EuPdPb (Pnma): theory against experiment

### Net moment
| source | value | notes |
|---|---|---|
| lab | 2.133 μB | saturation moment per atom, powder, in a saturating field, 3 K, vibrating sample magnetometry at 80 kOe |
| PBE+U | 2.377 μB/atom | calculated |
| DFT-PBE | 2.32 μB/atom | calculated |